ordered PdTe₀.₇₅Se₁.₂₅ [P3m1] | HSE06 | DOS near E_F (about ±0.4 eV) 0.329 states/eV per atom | highest Γ-point phonon frequency of the simulation cell 220.2 cm^-1 | excess enthalpy over a mechanical mixture of P-3m1 PdTe₂ and P-3m1 PdSe₂ 2.969 meV atom⁻¹
Ta₂WN₃ [P-62c], at the lattice parameters of Ta₂NbN₃ | OFR2 | DOS near E_F (about ±0.4 eV) 0.382 states/eV per atom
ScCoIr₂B₂ [Cccm], biaxially strained by +2% in the (010) plane, cell otherwise fixed | HSE06 | strain energy 17.74 meV atom⁻¹ | average of the two in-plane principal stresses (tension taken as positive) 11.32 GPa
cubic cesium silver bismuth chloride, (001)-plane biaxial strain: -2.4% | r2SCAN+D3(BJ)-ATM (remark: without LO-TO splitting) | highest-frequency Γ mode without LO–TO splitting 301 cm^-1; vs measured: unstrained Cs2AgBiCl6 (Fm-3m): highest zone-centre phonon 282 cm⁻¹ (powder, Raman)
LuTi₂InC [P4/mmm] | PET-OMat-S (machine-learned potential) | lowest optical phonon frequency at Γ (imaginary shown as negative) 96.35 cm^-1
Tl2Se5 [I4/m] | HSE06 | calculated band gap E_g 1.46 eV
WSO₂ [Cmmm] | HSE06 | mean atomic volume 18.1 Å³/atom
Rh₃AsP [I2₁2₁2₁] | r2SCAN | ΔH_f -0.62 eV/atom
RbTaOBr₄ [C2] | rVV10 | mean atomic volume 28.0 Å³/atom
NaCaAsO4 [I-4] | LDA | calculated direct band gap 3.972 eV
YZr2Rh [P4mm] | PBEsol | lowest optical phonon frequency at Γ (imaginary shown as negative) 91.95 cm^-1
Rb₂VF₄ [I4/mmm] | r2SCAN+D3(BJ) | maximum atom-resolved spin moment 2.414 μ_B
Sc3Se2S2 [C2/m] | PBEsol | DOS near E_F (about ±0.2 eV) 0.278 states/eV per atom | modulus of rigidity (Hill average) 46.71 GPa | Hill-averaged Young's modulus 113.8 GPa | Hill-averaged Poisson ratio 0.218 | polycrystalline longitudinal elastic wave velocity v_l 5.583 km s⁻¹ | isotropic aggregate V_S 3.351 km s⁻¹
CaBiO₂I [I4mm] | rMGGAC | calculated direct band gap 3.166 eV
A15 Cr₃Ir | optB88-vdW (remark: without LO-TO splitting) | highest-frequency Γ mode without LO–TO splitting 245 cm^-1
CdInAsS [R3m], -1.5% uniaxial strain along [0001] | PBEsol | mean atomic volume 26.3 Å³/atom
ScZnIn [F-43m] | optB88-vdW | ΔH_f -0.37 eV/atom
ordered Ge₀.₅Si₀.₅C [P-4m2], (001)-plane biaxial strain: +2.4% | r2SCAN | mean atomic volume 11.5 Å³/atom
Pt₂PdSi [Fmmm] | HSE06 | DOS near E_F (about ±0.4 eV) 0.222 states/eV per atom
TaNbCuNi [P4mm] | PBEsol | lowest optical phonon frequency at Γ (imaginary shown as negative) 125.6 cm^-1
ordered Cd₀.₇₅Hg₀.₂₅SbAs [R3m] | PBEsol | ΔH_f 0.10 eV/atom
TiSn₃S₆Se₂ [R-3m] | PET-MAD-S 1.6 (machine-learned potential) | modulus of rigidity (Hill average) 26.45 GPa | Hill-averaged Young's modulus 66.56 GPa | elastic constant C11 79.86 GPa | elastic constant C12 27.49 GPa | elastic constant C13 25.45 GPa | elastic constant C33 97.46 GPa
ordered WSe₁.₅Te₀.₅ [P3m1], (0001)-plane biaxial strain: +1.5% | GLLB-SC | calculated direct band gap 1.113 eV
Ba₂RuInO₆ [Fm-3m] | HSEsol (remark: not the ground state) | lowest optical phonon frequency at Γ (imaginary shown as negative) 76.87 cm^-1
SrPbF6 [R-3] | r2SCAN0 | calculated direct band gap 7.628 eV
MgCdHgTe3 [Cm] | M06-2X | calculated direct band gap 3.630 eV
TaTi₂Co₉ [P-3m1] | HSE06 | mean atomic volume 11.2 Å³/atom
IrPdGeSi [Pmn2₁] | optB86b-vdW | ΔH_f -0.52 eV/atom
L12-ordered AgCu₃ | HSE06 | lowest optical phonon frequency at Γ (imaginary shown as negative) 122.6 cm^-1
Ba₄AsBrCl₄ [Cm] | PET-OMat-S (machine-learned potential) | bulk modulus 19 GPa
Cd₃Zn₄Se₇ [R3m], (0001)-plane biaxial strain: -2% | Stillinger-Weber (force field) (remark: without LO-TO splitting) | highest-frequency Γ mode without LO–TO splitting 330 cm^-1
LaZnAl [C2/m] | MACE-MPA-0 (machine-learned potential) | ΔH_f -0.36 eV/atom